Simulation summary

cubic SnSe2 (Pa-3); LDA; energy of formation: -0.21 eV per atom [expt.: SnSe2 (P-3m1): formation enthalpy -125 kJ/mol (298 K)]
monoclinic C4H4I2HgN2 (C2/c); rVV10; mean electron mass: 0.50 electron masses
RbSc5Te4Se4 (Cm), +3.6% biaxial strain in the (001) plane; r2SCAN; lattice constant a: 21.54 Å; lattice constant b: 4.182 Å; lattice constant c: 9.868 Å; density: 4.423 g/cm³; mean distance to the nearest neighbour: 2.842 Å; shortest distance from Rb to its first shell of neighbours: 3.689 Å
PuSi2 (P6/mmm); PBEsol+SOC (remark: not the ground state); net moment: 1.49 μB per atom
tetragonal PtRhCo8 (P4/m), +3% biaxial strain parallel to (001); PBEsol; volume: 11.5 Å³ per atom
orthorhombic IrRh2Co2Pt3 (Fmmm); MACE-MPA-0 (machine-learned potential); shear modulus (Hill average): 128.8 GPa; Young's modulus (Hill average): 332.1 GPa; Poisson's ratio (Hill average): 0.289; longitudinal speed of sound in a polycrystal: 5.183 km/s; transverse speed of sound in a polycrystal: 2.822 km/s; elastic Debye temperature: 387.6 K
orthorhombic ZrGeO4 (Cmmm); LDA; volume: 10.8 Å³ per atom [expt.: ZrGeO4 (I41/a): volume 10.41 Å³/atom (diffraction)]
trigonal SrTiP2O8 (P-3m1); MACE-MPA-0+D3(BJ) (machine-learned potential); energy of formation: -2.90 eV per atom